At the optB88-vdW level, CrMn3O8 in C2/m (-1.6% uniaxial strain along [001]) shows an average DOS within approximately ±0.4 eV of the Fermi level of 0.312 states/eV per atom, a DOS spin polarization near EF of -36.98 % and a maximum local spin moment of 2.469 μ_B.
At the GGA-PBE level, Ni2PdSn in Fm-3m, No. 225 shows a lowest zone-centre optic mode frequency (negative when imaginary) of 146.4 1/cm.
At the GGA-PBE level, Ag5HgSbO6 in P-31c, No. 163 shows a volume per atom of 15.1 Å³ per atom.
At the optB88-vdW level, Hf3WTi2N6 in C2/m, No. 12 shows a volume per atom of 10.7 Å³ per atom.
At the GGA-PBE level, PdSi in P213 shows an average DOS within approximately ±0.2 eV of the Fermi level of 0.331 states/eV per atom.
At the GGA-PBE level, GeSi3O8 in Cmmm (+0.8% biaxial strain in the (001) plane) shows an effective mass of electrons of 0.42 m_0.
According to CHGNet 0.3.0 (machine-learned potential), InGa2As3 in I-4m2, No. 119 (remark: without LO-TO splitting) has a highest Γ-point phonon frequency of 180 1/cm.
At the HSE level, TaSbO5 in P2/m, No. 10 shows a computed minimum direct band gap of 3.211 eV.
At the SevenNet-l3i5 (machine-learned potential) level, IrAl in Pm-3m, No. 221 (at the lattice parameters of CoAl) shows a VRH shear modulus G of 80.29 GPa, an E_Hill of 228.8 GPa, a c11 of 536.0 GPa, a c12 of 496.8 GPa and a c44 of 184.1 GPa.
According to MACE-MPA-0+D3(BJ) (machine-learned potential), LiAsSe2 in Cm, No. 8 has a lowest zone-centre optic mode frequency (negative when imaginary) of 51.43 1/cm.
According to GGA-PBE, SnGe4Pb in P3m1, No. 156 has a volume per atom of 29.8 Å³ per atom.
At the MACE-MPA-0 (machine-learned potential) level, KLaNb2O6 in P4/mmm, No. 123 (remark: without LO-TO splitting) shows a highest Γ-point phonon frequency of 559 1/cm.
According to r2SCAN+rVV10, HfWN2 in P-6m2, No. 187 has an average DOS within approximately ±0.2 eV of the Fermi level of 0.279 states/eV per atom and an average vF of 2.828 10⁵ m/s.
At the GGA-PBEsol level, niccolite (NiAs) (under 2.5 GPa) (remark: without LO-TO splitting) shows a highest Γ-point phonon frequency of 307 1/cm.
According to MACE-MPA-0 (machine-learned potential), sinoite (Si2N2O) has a volume per atom of 12.2 Å³ per atom. Experimentally, it has a volume of 11.70 Å³/atom (diffraction).
According to SevenNet-l3i5 (machine-learned potential), Ba2RuPbO6 in P4/mmm, No. 123 has a heat of formation of -1.67 eV per atom.
At the GGA-PBEsol level, Ir2Si in P6_3/mmc, No. 194 (under 5 GPa) shows a volume per atom of 13.3 Å³ per atom.
According to WC, NbP in P-6m2, No. 187 has an average DOS within approximately ±0.2 eV of the Fermi level of 0.254 states/eV per atom, an average vF of 3.149 10⁵ m/s and a structural energy difference relative to the I41md form of 9.36 meV atom⁻¹.
At the PET-OMat-S (machine-learned potential) level, Nb3Mo3Al2 in R32, No. 155 (-1% equibiaxial strain in (0001)) shows a volume per atom of 16.3 Å³ per atom.
At the GGA-PBE level, SnWO5 in I4mm, No. 107 (under 3 GPa) shows a volume per atom of 18.4 Å³ per atom.
At the PW91 level, ScNb2 in P6_3/mmc, No. 194 shows an average DOS within approximately ±0.2 eV of the Fermi level of 1.211 states/eV per atom.
According to HSE, a nanosheet of Bi4S3Te3 (biaxial strain ε∥ = +1.6%) has an IP of 5.95 eV.
According to GGA-PBE, ScNbH2 in Pmmm (+2.4% biaxial strain in the (100) plane) has a lowest zone-centre optic mode frequency (negative when imaginary) of 142.7 1/cm.
According to GGA-PBE, Pd3Nb2S8 in Pbam, No. 55 (-1.5% equibiaxial strain in (001)) has an energy difference ΔE with respect to the unstrained lattice of 1.388 meV atom⁻¹ and a mean in-plane stress σ∥ (positive = tensile) of -0.726 GPa.
At the GGA-PBE level, cubic perovskite KMnF3 in Pm-3m, No. 221 (at the lattice parameters of RbMnF3) shows a computed Eg of 2.66 eV.
At the GGA-PBE level, Ni4InGaAl2 in Pmmm shows an average DOS within approximately ±0.2 eV of the Fermi level of 0.432 states/eV per atom.
According to LAK, NbVO5 in Cm, No. 8 (-1.5% equibiaxial strain in (001)) (remark: doubtful) has a harmonic mean of the directional hole effective masses of 2.349 m_0.
At the GGA-PBE level, MnCo3 in P4/mmm shows a volumetric mass density of 9.102 g/cm³, a mean nearest-neighbour distance of 2.454 Å, a lattice parameter along the a axis of 2.463 Å, a c of 6.969 Å and a mean bond length between the Co site and its 12 nearest neighbours of 2.460 Å.
According to GGA-PBEsol, Cd5MgS2Se4 in P3m1, No. 156 has a heat of formation of -0.68 eV per atom.
According to GGA-PBEsol, Y2ScInN4 in I4/mmm, No. 139 (+2% equibiaxial strain in (110)) has a lowest zone-centre optic mode frequency (negative when imaginary) of 76.45 1/cm.
According to optB86b-vdW, V6PbGe in P-6m2 has an average DOS within approximately ±0.2 eV of the Fermi level of 1.270 states/eV per atom.
At the r²SCAN level, Ga4HfGeSi2O14 in Cm, No. 8 shows a volumetric mass density of 5.333 g/cm³, a mean nearest-neighbour distance of 1.743 Å, a lattice parameter along the a axis of 10.27 Å, a lattice parameter b of 7.924 Å, a c of 6.501 Å and a ∠(a, c) of the conventional cell of 107.6 °.